With vdW-DF-cx, we obtain for Co2Cu3Au3 (P2/m) a magnetization M of 0.42 μ_B/atom. With DFT (PBEsol), we obtain for Au2Ge (Fm-3m, No. 225) a D(E) averaged from about 0.2 eV below to about 0.2 eV above EF of 0.392 states/eV per atom, an average Fermi velocity of 10.36 10⁵ m/s, a modulus of rigidity (Hill average) of 13.87 GPa, a modulus of elasticity (Hill average) of 39.99 GPa, a stiffness matrix element C11 of 127.2 GPa and a stiffness matrix element C12 of 106.7 GPa. With LAK, we obtain for MgFeC2O6 (R-3, No. 148) a magnetization M of 0.40 μ_B/atom. Calculations on Co4AgAl5 (P4/mmm, No. 123) with DFT (PBEsol) yield a D(E) averaged from about 0.2 eV below to about 0.2 eV above EF of 0.478 states/eV per atom, a spin polarisation in the vicinity of the Fermi level of 13.37 %, a modulus of rigidity (Hill average) of 79.41 GPa, a modulus of elasticity (Hill average) of 204.8 GPa, a stiffness matrix element C11 of 271.9 GPa and a stiffness matrix element C12 of 94.59 GPa. Calculations on Li2TaO3 (C2/m) (Imm2 order) with DFT (PBEsol) yield an average volume per atom of 9.1 Å^3/atom. Calculations on HfCo4Zn2Ge (P4/mmm) with DFT-LDA (remark: doubtful: it includes the strain energy of another functional's geometry) yield a formation energy per atom of -0.35 eV/atom. With DFT-LDA, we obtain for C16H8Te3 (P212121, No. 19) a formation energy per atom of 0.24 eV/atom. With PET-OMat-S (machine-learned potential), we obtain for Mn2FePdNi2 (P3m1) an average volume per atom of 12.7 Å^3/atom. With PET-OMat-S+D3(BJ) (machine-learned potential), we obtain for C16H11BrO (P21/c, No. 14) (at a pressure of 1.5 GPa) an average volume per atom of 9.3 Å^3/atom. Measurements on C16H11BrO (P21/c) at ambient pressure find a volume of 10.64 Å³/atom (153 K, diffraction). Calculations on Ta2IrO6 (P-3m1, No. 164) with PBEsol+U yield a D(E) averaged from about 0.2 eV below to about 0.2 eV above EF of 0.503 states/eV per atom. With DFT (PBEsol), we obtain for KNaMnH6 (F-43m) a conduction-band effective mass of 2.24 m_e. With HSE06+D3(BJ), we obtain for Ga7AlS8 (P3m1) an average volume per atom of 20.8 Å^3/atom. Calculations on HfTiN2O (I4mm) with LDA+U yield a calculated minimum direct energy gap of 1.630 eV. Calculations on Ba2MnNbO6 (Fm-3m, No. 225) (spins antiparallel between neighbouring (111) planes) with r2SCAN meta-GGA yield a D(E) averaged from about 0.4 eV below to about 0.4 eV above EF of 0.270 states/eV per atom, a largest local spin magnetic moment μ_spin of 3.715 μ_B and an E − EFM (FM-initialized reference) of 182.8 meV per Mn atom. Calculations on dicobalt boride (I4/mcm, No. 140) with optB86b-vdW yield a magnetization M of 0.57 μ_B/atom. In experiments on Co2B (I4/mcm), the saturation moment per atom is 0.507 μB (printed per 3d atom). Calculations on FrRbNaSb (P-3m1) with r2SCAN meta-GGA yield a stiffness matrix element C33 of 12.10 GPa, a stiffness matrix element C44 of 7.70 GPa, a Voigt-Reuss-Hill Poisson ratio ν_VRH of 0.244, a polycrystalline longitudinal sound velocity of 2.239 km/s, a polycrystalline transverse sound velocity of 1.302 km/s and a Debye temperature ΘD from the average sound velocity of 120.6 K. Calculations on antiperovskite Lu3AlC with PET-OMat-S (machine-learned potential) yield a modulus of rigidity (Hill average) of 73.90 GPa, a modulus of elasticity (Hill average) of 172.6 GPa, a stiffness matrix element C11 of 195.9 GPa, a stiffness matrix element C12 of 31.98 GPa, a stiffness matrix element C44 of 68.98 GPa and a Voigt-Reuss-Hill Poisson ratio ν_VRH of 0.168. Calculations on Ga2TeS (R3m, No. 160) with r2SCAN+D3(BJ) yield a conduction-band effective mass of 0.20 m_e. Calculations on Ag2FeSe2O6 (R-3m, No. 166) with PBEsol+DMFT (remark: not the ground state) yield a calculated electronic band gap of 0.87 eV. Calculations on calcium bromide (R-3m, No. 166) (constrained to the SrBr2 lattice) with HSE06 hybrid DFT yield a calculated electronic band gap of 5.24 eV. With DFT-LDA, we obtain for SnHg3S4 (P-43m, No. 215) ((001)-plane biaxial strain: +2%, cell clamped out of plane) a conduction-band effective mass of 0.29 m_e. With PET-MAD-S 1.6 (machine-learned potential), we obtain for PtPd3Ge4 (Pm, No. 6) (remark: without LO-TO splitting) a highest phonon wavenumber at q = 0 (without LO–TO splitting) of 229 cm⁻¹. Calculations on rock-salt TlCl (Fm-3m) (+2% biaxial strain in the (110) plane, other dimensions held) with HSE06 hybrid DFT yield a minimum optical phonon frequency ω_min at the Γ point (imaginary modes negative) of 45.70 cm⁻¹. Calculations on Mg3Y2LuN3O3 (C2/m, No. 12) (constrained to the Mg3LuSc2N3O3 lattice) with r2SCAN meta-GGA yield a bulk modulus of 260 GPa. Calculations on FeCuSi (Cmcm, No. 63) (at a pressure of 8 GPa) with DFT (PBEsol) yield a D(E) averaged from about 0.4 eV below to about 0.4 eV above EF of 0.538 states/eV per atom and a largest local spin magnetic moment μ_spin of 1.365 μ_B. Calculations on NaMg2AlSeS3 (Cm) (-2% biaxial strain in the (010) plane) with PET-OMat-S (machine-learned potential) yield an average volume per atom of 23.7 Å^3/atom. Calculations on Na2Bi2O2SSe (Cmm2) (Cmm2 order) with vdW-DF-cx (remark: doubtful: it includes the strain energy of another functional's geometry) yield an energy difference ΔE with respect to the P4mm ordered configuration of 1.577 meV/atom. Calculations on Pb2YSbO6 (Fm-3m) (on the lattice of Ba2YSbO6) with BLYP yield a calculated minimum direct energy gap of 2.382 eV. Calculations on TaNbZn4Tl2 (P4/mmm, No. 123) ((110)-plane biaxial strain: -1%) with r2SCAN meta-GGA yield a unit-cell parameter a of 4.117 angstrom, a c lattice constant of 15.93 angstrom, a crystal density of 11.62 g cm⁻³, a nearest-neighbor distance averaged over all atoms of 2.859 angstrom, a min. Ta–1NN distance of 2.855 angstrom and a maximum distance from Ta to its first-shell neighbors of 2.936 angstrom. With DFT-LDA, we obtain for Mg4Ge3Se5Te2 (R3m) (-3% biaxial strain in the (0001) plane, other dimensions held) a calculated minimum direct energy gap of 1.001 eV. With r2SCAN meta-GGA, we obtain for In6N2P3Sb (Pm, No. 6) ((010)-plane biaxial strain: +0.5%) a D(E) averaged from about 0.4 eV below to about 0.4 eV above EF of 0.088 states/eV per atom, an E(ε) − E(0) of 0.363 meV/atom and a mean in-plane normal stress in the tension-positive convention of 0.635 GPa. Calculations on BaNb4O6 (P4/mmm, No. 123) with DFT (PBEsol) yield a reflectance (589 nm) of 46.73 %, a refractive index n (λ = 589 nm) of 2.728, a k (589 nm) of 2.566, a refractive index n (λ = 193 nm) of 1.628 and a k (193 nm) of 1.293.